DFT results

rock-salt LiF, palladium dopant on a lithium site (Pd_Li), substitution level 1/27
functional: GGA-PBEsol
calculated widest gap near the Fermi level: 2.855 eV
calculated gap between filled and empty levels: 0.000 eV
measured: undoped LiF (rock salt, Fm-3m): band gap = 13.7 eV (mostly low-temperature values)

Cr3AlO4Cl4, neutral oxygen vacancy (V_O) (next to 4 Cr) in a sheet, 24-atom supercell
functional: GGA-PBEsol
calculated widest gap near the Fermi level: 0.524 eV
calculated gap between filled and empty levels: 0.524 eV

Gd2O3 in Ia-3, yttrium dopant on a gadolinium site (Y_Gd) (site 2 of 2), substitution level 1/16
functional: GGA-PBEsol
calculated widest gap near the Fermi level: 2.866 eV
calculated gap between filled and empty levels: 2.866 eV
measured: undoped Gd2O3 (Ia-3): band gap = 5.5 eV

ordered Ge1.5Si1.5N4 in P-6, carbon dopant on a nitrogen site (C_N) (next to 3 Ge), substitution level 1/16
functional: HSE03
calculated widest gap near the Fermi level: 1.564 eV
calculated gap between filled and empty levels: 1.522 eV
net spin moment of the cell: 1 μB
largest spin moment on one atom: 0.408 μB

ordered Cd0.25Zn0.75O in P3m1, neutral oxygen vacancy (V_O) (site 1 of 4), 32-atom supercell
functional: PBE+D3(BJ)
calculated widest gap near the Fermi level: 1.337 eV
calculated gap between filled and empty levels: 1.337 eV
measured: Cd0.25Zn0.75O (alloy, P63mc): band gap = 2.46 eV (film, near-band-edge luminescence)

SnS2, arsenic dopant on a sulfur site (As_S) in a sheet, substitution level 1/24
functional: GGA-PBE
calculated widest gap near the Fermi level: 1.067 eV
calculated gap between filled and empty levels: 0.000 eV

GeSe2 in Fdd2, Sb substituting for Ge (site 1 of 2), 16.7% Sb
functional: PBE0
remark: doubtful
calculated widest gap near the Fermi level: 1.548 eV
measured: undoped GeSe2 (amorphous): optical gap = 2.1 eV (298 K)

Zn2SnSiO6 in P21/c
functional: GGA-PBEsol
calculated widest gap near the Fermi level: 2.143 eV
calculated gap between filled and empty levels: 2.143 eV

GeTi3O8 in C2/m, neutral oxygen vacancy (V_O) (site 1 of 3), 48-atom supercell
functional: B3LYP
calculated widest gap near the Fermi level: 2.390 eV
calculated gap between filled and empty levels: 2.390 eV

Ga3Al2P2As3 in Cm, neutral As-on-P antisite (next to 3 Al and 1 Ga), 30-atom cell
functional: HSE06@PBE
calculated widest gap near the Fermi level: 1.786 eV
calculated gap between filled and empty levels: 1.786 eV

ordered Sn0.5Si0.5O2 in P21
functional: GGA-PBE
calculated widest gap near the Fermi level: 2.562 eV
calculated gap between filled and empty levels: 2.562 eV

chalcopyrite LiInTe2 in I-42d
functional: HSE
calculated widest gap near the Fermi level: 2.216 eV
calculated gap between filled and empty levels: 2.216 eV
measured: band gap = 1.5 eV (tetragonal, direct)